DFT results

| Crystal | Symmetry | System | Theory | Remark | Result | experiment |
|---|---|---|---|---|---|---|
| TiSi | Cmmm | - | GGA-PBE | - | mean atomic volume 14.6 Å3/atom | - |
| BiSbS3 | R3m | sheet, 2 layers | HSE06@PBE | - | calculated band gap 1.07 eV | - |
| O3-NaTiO2 | - | - | r²SCAN | - | electronic DOS in a window of about ±0.4 eV centered on the Fermi energy 0.323 states/eV per atom; spin polarisation of the electronic states near the Fermi level 77.95 %; largest on-site spin moment 0.872 μB | - |
| gallium monosulfide | R3m | nanosheet, 4L | PBE+D3(BJ) | - | calculated band gap 1.71 eV | GaS (3-layer polytype, R3m): band gap 2.53 eV (nanostructure, optical) |
| ordered Hf0.5Zr0.5SiO4 | I-4m2 | Ga_Si (site 1 of 2), 1-in-6 replacement | GGA-PBEsol | doubtful: the moment doesn't fit the electron count, so bands are partly filled on this k-mesh | total spin moment ms of the cell 0.778 μB; largest on-site spin moment 0.072 μB | - |
| HfSnGe2O8 | C2 | - | mBJ | - | calculated width of the largest electronic gap close to EF 4.246 eV; calculated ε(lowest unoccupied) − ε(highest occupied) 4.246 eV | - |
| Ta2NbGe6(001) surface | C222 | 6.8 Å slab | GGA-PBEsol | - | work function Φ 4.45 eV | - |
| TiNbRu2 | Fm-3m | neutral Ti_Ru, supercell of 32 atoms | GGA-PBEsol | - | electronic DOS in a window of about ±0.4 eV centered on the Fermi energy 0.766 states/eV per atom | - |
| LaGe2NbO8 | I-4m2 | - | MACE-MPA-0 (machine-learned potential) | - | bulk modulus K 156 GPa | - |
| Ge3C(11-20) surface | P-6m2 | 9.1 Å slab | GGA-PBE | - | electron affinity (EA) 4.32 eV | - |
| ordered Sn0.5Si0.5O2(010) surface | Cmmm | 16.1 Å slab | TPSS | - | calculated band gap 1.62 eV | - |
| ordered AlSe0.5S0.5 | P3m1 | - | r²SCAN+D3(BJ) | - | calculated band gap 1.63 eV | - |
| InGaAlN3(11-20) surface | P3m1 | 9.8 Å slab | GGA-PBEsol | - | calculated minimum direct band gap 1.075 eV | - |
| TiAl4(001) surface | Immm | 21.1 Å slab | DFT-LDA | - | calculated band gap 0.00 eV | - |
| HfTaNbC3 | Imm2 | (010) surface, 6.7 Å film | GGA-PBE | doubtful: it includes the strain energy of another functional's geometry | surface energy σ 1.54 J/m² | - |
| ordered Ta0.5Nb0.5Sb(010) surface | Imm2 | 5.6 Å slab | GGA-PBE | - | work function Φ 4.17 eV | - |